Calculated properties

Calculations on Bi3Te2Se (P-3m1) with DFT-PBE yield a theoretical band-gap energy of 0.00 eV. With DFT-PBEsol, we obtain for F1 I1 Sr1 (P63/mmc) a density of 5.109 g cm⁻³, a mean nearest-neighbor separation of 2.774 Å, a lattice constant a of 4.203 Å, a c-axis length of 9.923 Å and an average distance from the I site to its 12 nearest neighbors of 3.470 Å. Calculations on Y2ScInN4 (R3m) with WC yield a theoretical band-gap energy of 0.76 eV. Calculations on O5 Sb1 Ta1 (Pm) with DFT-PBE yield a volume of 14.1 Å³ per atom. With DFT-PBEsol, we obtain for H3 K1 Nb1 (Pm-3m) ((111) biaxial strain, ε = +2%) a lowest optical phonon frequency at Γ (imaginary shown as negative) of 170.2 cm⁻¹. With PET-MAD-S 1.6 (machine-learned potential), we obtain for a two-dimensional crystal of niobium diselenide (uniaxially strained in-plane by -1.2%, normal to a shortest lattice vector) an energy difference ΔE with respect to the unstrained lattice of 0.735 meV atom⁻¹ and a 2D uniaxial stress σ (positive in tension) of -0.601 N/m. With PBE+D3(BJ), we obtain for wurtzite boron nitride (under uniaxial strain of +3% in the [0001] direction) a volume of 6.0 Å³ per atom. In experiments on unstrained BN (F-43m), the volume is 5.91 Å³/atom (diffraction). Calculations on Al1 Ga1 In4 N6 (Cm) (under uniaxial strain of +2% in the [001] direction) with HSE06@PBE yield a theoretical band-gap energy of 1.26 eV.